DFT results

[DFT-r2SCAN] OsSbTe (100) surface (P21/c), 12.1 Å thick film: electron affinity = 4.59 eV
[rev-vdW-DF2] Mg4YPt5 (P4/mmm) (remark: doubtful: it includes the strain energy of another functional's geometry): enthalpy of formation = -0.83 eV/atom
[rigid-ion Morse (force field)] θ-Al2O3: V/N = 8.9 A^3/atom [lab value: volume = 9.37 Å³/atom (diffraction)]
[BLYP] ordered Rb1.5Na0.5AuBi (Pm): computed energy gap = 0.63 eV